DFT results

When In$_3$PAs$_2$ (Imm2, orthorhombic) is calculated with PET-OMAD-S (machine-learned potential), the volume is 27 Å³/atom.

When Si (silicon) (C2/m, monoclinic) is calculated with PET-MAD-S 1.6 (machine-learned potential), the volume is 21 Å³/atom. Experiment gives Si (Fd-3m) a volume of 20.02 Å³/atom (300 K, diffraction).

When ZrSnO4 (Cmmm) is calculated with GW (G0W0 from LDA), the computed energy band gap is 3.9 eV.

When Ca$_3$Pb$_3$Nb$_4$S$_{16}$ (C2/m, monoclinic) is calculated with HSE06@PBE, the computed minimum direct band gap is 2.569 eV.

When omega-phase titanium (ε$_{biax}$ = +1% in the (10$\bar{1}$0) plane) is calculated with PET-OMAD-S (machine-learned potential), the lowest zone-centre optic mode frequency (negative when imaginary) is 95.73 cm^-1.

We ran SevenNet-0 (machine-learned potential) on Na$_2$TiWO$_6$ (P4/mmm, tetragonal) and found that its volume is 12 Å³/atom.

When Ba$_2$ZrSnO$_6$ (P4/mmm, tetragonal) (-2% [110] uniaxial strain) is calculated with DFT (PBEsol), the cell parameter a is 5.810 Å, the unit-cell edge length c is 4.189 Å, the mass per unit volume is 6.819 g/cc, the ⟨d$_{NN}$⟩ is 2.224 Å, the minimum distance from Zr to its nearest neighbors is 2.039 Å and the longest Zr bond length in the first coordination shell is 2.094 Å.

We ran DFT (PBE) on Be4Se3S (P-43m) (-3% biaxial strain in the (111) plane, other dimensions held) (remark: without LO-TO splitting) and found that its top zone-centre optical mode is 648 cm^-1.